HgAl₂ (Fm3̄m, no. 225) by PET-OMat-S (machine-learned potential) -> heat of formation 0.16 eV atom⁻¹
VRu₃ (Pmm2, no. 25) by r2SCAN meta-GGA -> near-Fermi-level density of states (DOS, window half-width ≈ 0.2 eV) 0.921 states/eV per atom, ⟨vF⟩ 3.458 10⁵ m/s, Drude plasma energy ħω_p averaged over directions 5.518 eV, product of resistivity and electron mean free path, averaged over directions 7.800 10⁻¹⁶ Ω m²
KBa2SbO5 (Immm) by SevenNet-l3i5 (machine-learned potential) (remark: without LO-TO splitting) -> maximum zone-center phonon frequency (no LO-TO splitting) 586 cm-1
NO₂ (P1̄, no. 2), at 2 GPa by r2SCAN+D3(BJ) -> average volume per atom 11.4 Å³/atom [experiment: NO2 (P21/c) at ambient pressure: volume 13.54 Å³/atom (228 K, diffraction)]
La3C2 (P-3m1) by r2SCAN meta-GGA -> heat of formation -0.24 eV atom⁻¹
LiYPtSi (F4̄3m, no. 216) by HSE06 hybrid DFT -> minimum optical phonon frequency ω_min at the Γ point (imaginary modes negative) 142.2 cm-1
ordered In₀.₅Ga₀.₅As₀.₅Sb₀.₅ (P4mm, no. 99), +1.5% biaxial strain in the (001) plane by HISS+SOC -> computed electronic band gap 0.00 eV
La₄CuIn₃ (Pmm2, no. 25), +1% uniaxial strain along [010] by r2SCAN+D3(BJ) -> average volume per atom 30.5 Å³/atom
Sc4AsSb3 (Cmmm) by DFT (PBEsol) -> Debye temperature from elastic constants 318.2 K
HgSbO2I (P21/m) by DFT (PBEsol) (remark: without LO-TO splitting) -> maximum zone-center phonon frequency (no LO-TO splitting) 553 cm-1
Ti₃Pt₃GeSi₂ (Imm2, no. 44) by LAK (remark: doubtful: it includes the strain energy of another functional's geometry) -> heat of formation -0.99 eV atom⁻¹
Al4S4TeSe (Cm), -4.5% biaxial strain in the (100) plane by HSE06+D3(BJ) -> computed electronic band gap 0.75 eV
Li₂YO₆I (R3̄, no. 148) by DFT (PBEsol) -> polycrystalline shear modulus in the Voigt-Reuss-Hill approximation 64.68 GPa, Young's modulus E in the Hill approximation 162.4 GPa, single-crystal elastic constant C11 197.8 GPa, single-crystal elastic constant C12 51.27 GPa, single-crystal elastic constant C13 78.42 GPa
As₂S₃ (Pnma, no. 62) by rVV10 -> heat of formation -0.23 eV atom⁻¹ [experiment: As2S3 (amorphous): formation enthalpy -66.9 kJ/mol, or -0.139 eV/atom (298.15 K)]
K₂NaIrH₆ (Fm3̄m, no. 225), -0.8% biaxial strain in the (110) plane by DSH -> computed direct band gap 5.952 eV
CaLiYIn (F4̄3m, no. 216), on the lattice of CaLiScIn by MS2 -> near-Fermi-level density of states (DOS, window half-width ≈ 0.2 eV) 0.592 states/eV per atom, ⟨vF⟩ 3.849 10⁵ m/s